{"formula": "HfGeO4", "sg": "P-4m2", "xc": "MACE-MPA-0 (machine-learned potential)", "remark": "without LO-TO splitting", "ω_max(Γ) [1/cm]": 708}
{"formula": "ordered Cd0.5Zn0.5S", "sg": "P3m1", "case": "at the lattice parameters of CdZnSe2", "xc": "rev-vdW-DF2", "remark": "without LO-TO splitting", "ω_max(Γ) [1/cm]": 253}
{"formula": "NbMo", "sg": "Cmmm", "case": "sheared by +0.75% between the [010] and [100] axes", "xc": "PET-OMAD-S (machine-learned potential)", "remark": "without LO-TO splitting", "ω_max(Γ) [1/cm]": 236}
{"formula": "Pb3CGe2", "sg": "P3m1", "xc": "PET-OMat-S (machine-learned potential)", "remark": "without LO-TO splitting", "ω_max(Γ) [1/cm]": 415}
{"formula": "ZrRuGe2Si2", "sg": "C2", "xc": "MACE-MPA-0 (machine-learned potential)", "remark": "without LO-TO splitting", "ω_max(Γ) [1/cm]": 301}
{"formula": "ordered BaSe0.5S0.5", "sg": "P4/mmm", "xc": "DFT-PBEsol", "remark": "without LO-TO splitting", "ω_max(Γ) [1/cm]": 147}
{"formula": "rock-salt InN", "xc": "DFT-r2SCAN", "remark": "without LO-TO splitting", "ω_max(Γ) [1/cm]": 283, "observed": "InN (F-43m): highest zone-centre phonon 457 cm⁻¹ (film, Raman scattering)"}
{"formula": "InGa2N3", "sg": "I-4m2", "case": "+1% biaxial strain in the (001) plane", "xc": "CHGNet 0.3.0 (machine-learned potential)", "remark": "without LO-TO splitting", "ω_max(Γ) [1/cm]": 551}
{"formula": "ordered NiGa0.25Al1.75", "sg": "R3m", "xc": "MACE-MPA-0 (machine-learned potential)", "remark": "without LO-TO splitting", "ω_max(Γ) [1/cm]": 299}
{"formula": "ordered Sn0.75Si0.25C", "sg": "P-43m", "case": "+2.4% (001) biaxial strain, out-of-plane dimension fixed", "xc": "DFT-PBE", "remark": "without LO-TO splitting", "ω_max(Γ) [1/cm]": 625}
{"formula": "ordered AlP0.5As0.5", "sg": "R3m", "case": "-0.5% [1-100] uniaxial strain", "xc": "DFT-PBEsol", "remark": "without LO-TO splitting", "ω_max(Γ) [1/cm]": 417}
{"formula": "InSc3O6", "sg": "R-3", "xc": "DFT-PBE", "remark": "without LO-TO splitting", "ω_max(Γ) [1/cm]": 639}